At the r2SCAN level, LiTaTeO6 (space group P-1) shows a volume of 11.4 Å³ per atom. According to r²SCAN+rVV10, K₅HCl₄ (space group I4/m) has a volume of 29.1 Å³ per atom. At the r²SCAN+rVV10 level, CuS2 (space group Pa-3) shows a volume of 15.9 Å³ per atom. Experiment gives it a volume of 16.17 Å³/atom (diffraction). At the PBE level, AuIrF₈ (space group C2/m) shows a volume of 17.8 Å³ per atom. At the PBE level, Sm3AuO6 (space group P-1) shows a volume of 14.8 Å³ per atom. Measurements on Sm3AuO6 (P-1) find a volume of 14.46 Å³/atom (diffraction). At the r2SCAN level, LaLuTa₂O₈ (space group C2) shows a volume of 12.8 Å³ per atom. At the r2SCAN level, PuV2O7 (space group Cmc21) shows a volume of 11.9 Å³ per atom. At the r2SCAN level, Hf2Ag7 (space group I4/mmm) shows a volume of 18.4 Å³ per atom. At the r²SCAN+rVV10 level, Gd(OH)S (space group P21/m) shows a volume of 15.9 Å³ per atom. At the r2SCAN level, VFeBe4 (space group P-3m1) shows a volume of 9.2 Å³ per atom. At the r2SCAN level, GdPd₆Bi (space group P4/mmm) shows a volume of 17.3 Å³ per atom. According to PBE, chalcopyrite LiAlTe₂ has a volume of 30.6 Å³ per atom.